Simulation summary

With SevenNet-0 (machine-learned potential), we obtain for orthorhombic-II zirconium dioxide a V/N of 10.6 Å³/atom. When ZrO2 (P21/c) is measured, the volume is 11.88 Å³/atom (diffraction).